Computed values

DFT-HSE06 run on A15 Cr3Ga [Pm-3n] finished: volume = 15.5 Å³/atom [experiment: volume 12.58 Å³/atom (diffraction)]
DD-r2SCANH with spin-orbit coupling run on RbCuZrSe3 [Cmcm], structure from r2SCAN with the rVV10 vdW correction finished: calculated band gap = 1.06 eV [experiment: band gap 0.95 eV (diffuse reflectance)]
rev-vdW-DF2 run on Cu4O3 [I41/amd] finished: lattice constant a = 5.867 Å, lattice constant c = 9.863 Å [experiment: a = 5.837, c = 9.932 Å]
rev-vdW-DF2 run on wolframite-type zinc tungsten oxide finished: formation energy = -2.08 eV/atom [experiment: formation enthalpy -1231 kJ/mol (298 K, Kubaschewski's thermochemical tables)]
optB88-vdW run on rock-salt YbS [Fm-3m] finished: volume = 21.5 Å³/atom [experiment: volume 22.87 Å³/atom (diffraction)]
r2SCAN+rVV10 run on disodium hexatitanate (Na2Ti6O13) [C2/m] finished: lattice constant a = 15.027 Å, lattice constant b = 3.721 Å, lattice constant c = 9.184 Å, cell angle β = 98.82 degrees
BEEF-vdW run on layered perovskite SRO214 [I4/mmm] finished: volume = 14.2 Å³/atom [experiment: volume 13.60 Å³/atom (diffraction)]
HSE06, corrected for spin-orbit coupling run on iridium disulphide (IrS2) [Pnma] finished: calculated least direct gap = 1.44 eV [experiment: optical gap 0.9 eV (298 K)]
DFT-HSE06 run on 1T-PtS2 [P-3m1] (remark: it relaxed far from the starting structure) finished: calculated least direct gap = 2.46 eV
HSEsol run on Cs2HfF6 [P-3m1] finished: formation energy = -3.60 eV/atom
HSEsol run on rocksalt cobaltous oxide finished: calculated least direct gap = 4.02 eV
AM05 run on cubic rubidium tetrahydridoborate [F-43m] finished: lattice constant a = 7.005 Å
r2SCAN+D3 run on K2Mo3O10 [C2/c] finished: volume = 15.8 Å³/atom [experiment: volume 16.02 Å³/atom (diffraction)]
MACE-MPA-0 (a learned potential that was trained on PBE), at its own relaxed structure and not DFT's run on KB3O5 [P21/c] finished: formation energy = -2.38 eV/atom [experiment: K2B6O10 (phase not stated): formation enthalpy -1107.4 kcal/mol (polycrystal, 298 K, solution calorimetry)]
PBE+D3 run on disodium peroxide (Na2O2) [P-62m] finished: formation energy = -1.16 eV/atom [experiment: formation enthalpy -505 kJ/mol (298 K)]
rVV10 run on cobaltosic oxide (Co3O4) [Fd-3m] finished: isotropic shear modulus = 80.2 GPa, isotropic Young's modulus = 213 GPa, isotropic Poisson's ratio = 0.326, elastic constant C11 = 293 GPa, elastic constant C12 = 160 GPa, elastic constant C13 = 160 GPa [experiment: shear modulus 83.7 GPa (polycrystal, 295 K, resonant ultrasound spectroscopy), Young's modulus 219 GPa (polycrystal, 295 K, resonant ultrasound spectroscopy), Poisson's ratio 0.308 (polycrystal, 295 K, resonant ultrasound spectroscopy)]